AuPd₆Cd (P4/mmm, No. 123) by rVV10 (remark: doubtful: it includes the strain energy of another functional's geometry) => heat of formation -0.1 eV atom⁻¹
GeSi₅ (P3m1, No. 156), external pressure of 3 GPa by PBEsol => cell volume per atom 20 Å3/atom
Sn2SiGe7C10 (C2) by GFN1-xTB (tight binding) => cell volume per atom 12 Å3/atom
rutile magnesium fluoride by PBE => static dielectric constant κ 5 [experimental value: static permittivity 5.5]
Zn₃CdMg₂O₆ (Pmmm, No. 47), biaxially strained by -0.8% in the (001) plane by PBEsol => cell volume per atom 10 Å3/atom
Ti₃TaTe₈ (P3̄m1, No. 164) by PBE+D3(BJ) => density of electronic states g(E) within roughly 0.4 eV on either side of the Fermi level 0.529 states/eV per atom
LiGaS2 (Pmmm) by PET-OMAD-S (machine-learned potential) (remark: without LO-TO splitting) => ω_max(Γ) 344 cm^-1
silver(I) bromide (AgBr), sheet by r²SCAN+D3(BJ) => ionization potential (IP) 6.7 eV
AuBe5-type ZrNi5 (F-43m), -1.6% biaxial strain in the (111) plane by PBE => cell volume per atom 12 Å3/atom
cadmium thiogallate (CdGa₂S₄) by WC => direction-averaged hole mass m_h (harmonic mean) 0.444 m_e [experimental value: hole mass 0.59 m_e (single crystal, 10 K, analysis of measured exciton spectra)]
MgZn3Se4 (P3m1) by PET-OMAD-S (machine-learned potential) => cell volume per atom 23 Å3/atom
A15 V3Pb (Pm-3n), +0.8% uniaxial strain along [111] by LDA => density of electronic states g(E) within roughly 0.2 eV on either side of the Fermi level 1.323 states/eV per atom, E(ε) − E(0) 0.113 meV per atom, uniaxial stress (+ tensile, − compressive) 0.408 GPa